First-principles data

intermetallic HfIr2 [Fd-3m]; PET-OMat-S (machine-learned potential); shear modulus (Hill average) 93.67 GPa; Young's modulus (Hill average) 249.7 GPa; elastic constant C11 347.8 GPa; elastic constant C12 199.5 GPa; elastic constant C44 109.5 GPa; Poisson's ratio (Hill average) 0.333
Al3BP2As2 [Pmm2]; DFT-PBE; lowest optical phonon at the zone centre (negative if imaginary) 76.42 cm⁻¹
intermetallic CoFe [Cmmm], uniaxial strain ε = +3% along [100]; DFT-PBE; net magnetic moment 2.17 μB per atom [observed: unstrained CoFe (CuZn type, Pm-3m): saturation moment per atom = 2.35 μB (0 K, ordered state)]
B1 NaH; DFT-PBEsol; volume 13.8 Å³ per atom [observed: volume = 14.53 Å³/atom (diffraction)]
alpha-Fe; DFT-PBEsol; net magnetic moment 2.09 μB per atom [observed: saturation moment per atom = 2.22 μB (magnetization)]
strontium lanthanum niobium oxide Sr2LaNbO6 [P4/mmm]; DFT-PBEsol; formation energy -2.75 eV per atom
In5GaN6 [Cm]; DFT-PBE (remark: without LO-TO splitting); highest zone-center phonon frequency 568 cm⁻¹
Na3AsP2H18 [P-3m1], +1.5% biaxial strain parallel to (10-10); r2SCAN+D3(BJ) (remark: doubtful: it includes the strain energy of another functional's geometry); energy relative to the unstrained cell 2.629 meV/atom